DFT results

Task: estimate the revPBE result for the (11-20) surface of MgCdZn2S4 in P3m1 (5.9 Å film) (remark: doubtful: it includes the strain energy of another functional's geometry).
Answer: surface energy σ 0.39 J/m^2

Task: estimate the HSEsol result for CrPtTe2(11-20) surface in P-3m1 (8.4 Å thick film) (remark: doubtful: this k-mesh is coarse for a metal).
Answer: electron work function 4.78 eV

Task: estimate the GGA-PBEsol result for MnFeNi2(100) surface in I-4m2 (5.2 Å thick film) (remark: not the ground state).
Answer: surface energy σ 2.61 J/m^2

Task: estimate the HSEsol result for Cu(Zn) (site 1 of 2) in MgCdZnO3 in P3m1 (with 25% copper).
Answer: theoretical energy of the lowest unoccupied state relative to the highest occupied state 0.036 eV

Task: estimate the GGA-PBEsol result for a thin film exposing the (11-20) face of ordered Cd0.5Zn0.5S (thickness ≈ 8 Å, indices referred to the ordered cell, Te substituted for the outermost S).
Answer: theoretical minimum direct energy gap 2.162 eV

Task: estimate the GGA-PBE result for a neutral Si-on-Sn antisite in Sn2GeSiO8 in C2/m (36-atom cell, from the pure elements).
Answer: formation energy E_f -2.42 eV

As measured, In0.5Ga0.5As (alloy, F-43m) has a band gap of 0.72 eV (polycrystal, 300 K, direct, n = 5e16 to 2.5e18 cm-3, photoconductivity).
Q: What does HSE give for ordered In0.5Ga0.5As(11-20) surface in P3m1 (8.3 Å thick film)?
A: The theoretical minimum direct energy gap is 1.933 eV.

Task: estimate the GGA-PBEsol result for the (010) surface of InAlN2 in Pmc21 (17.3 Å film).
Answer: CBM depth below vacuum 4.23 eV

Q: What does PET-MAD-S 1.6 (machine-learned potential) give for Ga2AlNP2(010) surface in Cm (7.3 Å thick film)?
A: The surface energy σ is 0.85 J/m^2.

Q: What does MACE-MPA-0+D3(BJ) (machine-learned potential) give for In2Sc2Cd2O7N in Pm (pair arrangement: intermediate)?
A: The pair binding energy (negative = bound) is 0.645 eV.

Q: What does GGA-PBEsol give for AuCuSn2(10-10) surface in P-3m1 (11.0 Å thick film)?
A: The electron work function is 4.39 eV.

Task: estimate the r²SCAN result for TiSn3S4Te3Se in Cm.
Answer: ρ_calc 5.074 g/cm³, mean NN distance 2.623 Å, unit-cell parameter a 12.94 Å, b 8.305 Å, c-axis lattice parameter 7.322 Å and conventional unit-cell parameter β 124.2 degrees

Task: estimate the PBE+D3(BJ)-ATM result for Bi(Se) (site 2 of 3) in ordered In0.25Ga0.75Te0.25Se0.75 in P3m1 (with 8.33% bismuth) (remark: doubtful).
Answer: total spin magnetic moment of the cell 0.444 Bohr magnetons and maximum site-projected spin moment 0.043 Bohr magnetons

Task: estimate the GGA-PBE result for the (10-10) surface of Ti2InN3 in P-3m1 (8.0 Å film) (remark: doubtful: it includes the strain energy of another functional's geometry).
Answer: surface energy σ 1.20 J/m^2

Q: What does PBE+D3(BJ) give for P(S) (site 1 of 4) in TaMo3S8 in P-6m2 (substituted fraction x = 1/24)?
A: The density of states N(E) averaged over approximately EF ± 0.4 eV is 0.198 states/eV per atom.

Task: estimate the LDA result for Cs2SBr3I3 in R3m.
Answer: heat of formation -1.18 eV per atom

Task: estimate the GGA-PBEsol result for a neutral P vacancy (next to 3 Mn and 6 Ni) in MnNiP in P-62m (27-atom cell).
Answer: density of states N(E) averaged over approximately EF ± 0.4 eV 0.629 states/eV per atom, spin polarization ratio near the Fermi energy -39.84 %, total spin magnetic moment of the cell 24.24 Bohr magnetons and maximum site-projected spin moment 3.039 Bohr magnetons

Q: What does r²SCAN+D3(BJ) give for F substituting for O (site 1 of 4) in CdSn5O6 in Pmm2 (1 in 12)?
A: The density of states N(E) averaged over approximately EF ± 0.4 eV is 0.093 states/eV per atom.

Task: estimate the TPSS result for B(C) in Si2CGe in R3m (substituted fraction x = 1/7) (remark: doubtful).
Answer: density of states N(E) averaged over approximately EF ± 0.4 eV 0.197 states/eV per atom

Q: What does GGA-PBEsol give for In3PAsSb(010) surface in Cm (6.5 Å thick film)?
A: The CBM depth below vacuum is 4.59 eV.

Task: estimate the MACE-MPA-0 (machine-learned potential) result for α-V2O5(010) surface in Pmmn (11.7 Å thick film).
Answer: surface energy σ 0.58 J/m^2

Experiment gives KFeCl3 (Pnma) a volume of 23.70 Å³/atom (diffraction).
Q: What does GGA-PBEsol give for KFeCl3 in Pnma?
A: The mean atomic volume is 22.3 Å³ per atom.

Task: estimate the GGA-PBE result for the (010) surface of NiCuAl in Imm2 (5.0 Å film).
Answer: density of states N(E) averaged over approximately EF ± 0.2 eV 0.495 states/eV per atom

Task: estimate the AM05 result for In3GaScAlN6 in Cm.
Answer: heat of formation -0.63 eV per atom